DFT results

## WNBr3 (space group P-1)
r2SCAN+rVV10 results
bulk modulus B_0: 16 GPa

## thallium cobalt manganese oxide (TlCoMn3O8) (space group #166)
r2SCAN+rVV10 results
bulk modulus B_0: 64 GPa

## cadmium zinc fluoride (CdZn2F6) (space group #148)
r2SCAN+rVV10 results
bulk modulus B_0: 46 GPa

## HoOCl (space group #129)
r2SCAN+rVV10 results
bulk modulus B_0: 92 GPa

## lithium boride (LiB) (space group #194)
PBE results
bulk modulus B_0: 71 GPa
observed: bulk modulus 48 GPa

## Gd4CBi2 (space group #139)
r2SCAN results
bulk modulus B_0: 61 GPa

## MoLaN2H (space group #123)
r2SCAN results
bulk modulus B_0: 203 GPa

## titanium zinc boride (Ti2ZnB2) (space group #65)
r2SCAN results
bulk modulus B_0: 177 GPa

## Pd2InBi2 intermetallic (space group #123)
r2SCAN results
bulk modulus B_0: 58 GPa

## PbMgC2O6 (space group #148)
r2SCAN results
bulk modulus B_0: 91 GPa

## CeB4C2 (space group #139)
r2SCAN results
bulk modulus B_0: 225 GPa

## D019 GaFe3 (space group #194)
PBE results
bulk modulus B_0: 166 GPa

## YPt2In (space group P63/mmc)
PBE results
bulk modulus B_0: 122 GPa

## AlBO3 (space group P21/c)
r2SCAN results
bulk modulus B_0: 101 GPa
observed: AlBO3 (R-3c): bulk modulus 207.2 GPa (synchrotron powder XRD in a diamond anvil cell at room temperature)

## magnesium hafnium oxide (MgHfO2) (space group #194)
r2SCAN results
bulk modulus B_0: 197 GPa

## lutetium actinium tungsten oxide (LuAc2WO6) (space group #14)
r2SCAN+U results
bulk modulus B_0: 160 GPa

## Y2ScC4S (space group Imm2)
r2SCAN results
bulk modulus B_0: 118 GPa

## Tl2GeTeO6 (space group #146)
r2SCAN results
bulk modulus B_0: 30 GPa

## NaBiO2 (space group C2/c)
r2SCAN+rVV10 results
bulk modulus B_0: 54 GPa

## ZnTi2C MAX phase
r2SCAN results
bulk modulus B_0: 133 GPa

## AuVS2 (space group R3m)
r2SCAN results
bulk modulus B_0: 77 GPa

## Lu3YN4 (space group P4/mmm)
r2SCAN results
bulk modulus B_0: 181 GPa

## NaIrSn4 intermetallic (space group #140)
r2SCAN results
bulk modulus B_0: 32 GPa

## copper gold oxide (Cu4Au2O7) (space group #5)
r2SCAN results
bulk modulus B_0: 108 GPa

## GdTi6Sn4 intermetallic (space group #166)
r2SCAN results
bulk modulus B_0: 100 GPa

## scandium iridium germanide (Sc2IrGe2) (space group #12)
r2SCAN results
bulk modulus B_0: 120 GPa

## OsLa5S3Cl (space group #8), spin polarisation off
r2SCAN results
bulk modulus B_0: 60 GPa

## PdF3 (space group R-3)
r2SCAN results
bulk modulus B_0: 42 GPa

## yttrium scandium sulfide (YScS3) (space group #62)
r2SCAN results
bulk modulus B_0: 81 GPa

## CuAuTe4 (space group P2/c)
r2SCAN+rVV10 results
bulk modulus B_0: 41 GPa

## Zr2Ir2Sn intermetallic (space group #127)
r2SCAN results
bulk modulus B_0: 172 GPa

## TaCoB (space group Pnma)
r2SCAN results
bulk modulus B_0: 291 GPa